Calculated properties

We ran r2SCAN meta-GGA on Hf substituting for Y in Mg3Y3CuSi2 (P-62m) (1 in 9) and found that its substitution energy is 1.12 eV. When arsenic incorporated on the germanium sublattice (AsGe) (next to 2 Ge and 8 Ti) in Ti4TaGe3 (C2/c) (1 in 12) is calculated with r2SCAN meta-GGA, the unit-cell edge length a is 11.25 angstrom, the unit-cell edge length b is 9.986 angstrom, the c-axis length is 5.172 angstrom, the mean distance between the dopant and its 10 nearest neighbours is 2.654 angstrom and the change in cell volume per atom is -0.069 %. When the (110) facet of TiV4Pt5 (P4/mmm) (7.6 Å film) is calculated with r2SCAN+D3(BJ) (remark: doubtful: it includes the strain energy of another functional's geometry), the surface energy γ is 3.29 J/m². We ran DFT (PBEsol) on the (001) facet of YNi4P2 (P4_2/mnm) (7.1 Å film) and found that its surface energy γ is 2.05 J/m². We ran r2SCAN+SOC on the (101) facet of Sr2BiF2 (I4/mmm) (7.8 Å film) (remark: doubtful) and found that its work function φ is 2.31 eV. When Hf7C2N5 (I4/mmm) is calculated with DFT (PBEsol), the N(E) within ~0.4 eV of EF is 0.247 states/eV per atom, the G_VRH is 184.6 GPa, the Young's modulus E in the Hill approximation is 452.1 GPa, the C11 is 509.0 GPa, the C12 is 203.5 GPa and the C13 is 109.5 GPa. When the (11-20) facet of cadmium oxide (CdO) (P6_3/mmc) (9.6 Å film) is calculated with HSE06 hybrid DFT, the surface energy γ is 0.83 J/m². In experiments on CdO (Fm-3m), the mean surface energy is 0.5 J/m² (rough surface enthalpy from heat of dissolution of powder, heat of solution calorimetry). When a sheet of 14H-lead iodide (P3m1) (3 layers) is calculated with r2SCAN+rVV10+SOC, the calculated bandgap is 1.85 eV. When PbI2 (R-3m) is measured, the band gap is 2.98 eV (film, 1 layer, scanning tunnelling spectroscopy). We ran HISS+SOC on TiRhPtCu (P-1) and found that its cell volume per atom is 13.6 Å³ per atom. When the (100) facet of TiPdNiAu (I-4m2) (11.5 Å film) is calculated with optB86b-vdW, the work function φ is 4.68 eV. We ran DFT (PBEsol) on Cs2CaClI3 (Immm) and found that its formation energy per atom is -1.91 eV atom⁻¹. When Pt substituting for Cu in AuCuSi (F-43m) (1 in 8) is calculated with DFT (PBEsol), the N(E) within ~0.4 eV of EF is 0.372 states/eV per atom.